Calculated properties

Formula	Space group	Case	Method	Remark	Top optical phonon [cm-1]	lab value
orthorhombic SnGe2	Pnnm, #58	-	PET-OMat-S (machine-learned potential)	doubtful: it relaxed to a cell whose proportions differ from the given one's by over 8%; without LO-TO splitting	197	-
Y2ZnIn	P4/mmm	+2.4% uniaxial strain along [001], other dimensions held	PBEsol	without LO-TO splitting	145	-
orthorhombic In2AlBAs4	Amm2, #38	+0.75% isotropic strain within the (001) plane	MACE-MPA-0+D3(BJ) (machine-learned potential)	without LO-TO splitting	398	-
orthorhombic magnesium orthogermanate	Imma, #74	uniaxial strain ∥ [001]: +1%	rigid-ion Morse (force field)	without LO-TO splitting	885	unstrained Mg2GeO4 (Fd-3m): highest zone-centre phonon 777 cm⁻¹ (powder, Raman)
orthorhombic Ga2BiSbO8	Immm, #71	-	PBEsol	without LO-TO splitting	722	-
tetragonal NbRh3In2	P4/mmm, #123	-	HSE06	without LO-TO splitting	226	-
Sc3InY2N6	Pmmm	-	PBEsol	without LO-TO splitting	616	-
tetragonal Ag2CdSe4	I41/a, #88	at a pressure of 6 GPa	r2SCAN	without LO-TO splitting	238	-
HgSc4As4Se	R3m	-	HSE06	without LO-TO splitting	306	-
Sr2CdSb2	Cmc21	-0.5% uniaxial strain along [001]	PBEsol	without LO-TO splitting	155	-
tetragonal ordered Zr0.5Ti0.5CoCuIn	P-4m2, #115	-1.6% isotropic strain within the (110) plane	r2SCAN	without LO-TO splitting	248	-
hexagonal Pd5In	P-62m, #189	-	AM05	without LO-TO splitting	213	-
Ge2SSe3	Cm	-1.2% biaxial strain in the (001) plane	rVV10	without LO-TO splitting	377	-
orthorhombic NbMoS4	Amm2, #38	-	HSE06+D3(BJ)	without LO-TO splitting	428	-
hexagonal Hf2N2Se	P63/mmc, #194	-	r2SCAN+D3(BJ)	without LO-TO splitting	649	-
cubic ordered Zr0.5Ti0.5V2	F-43m, #216	-	HSE06	without LO-TO splitting	212	-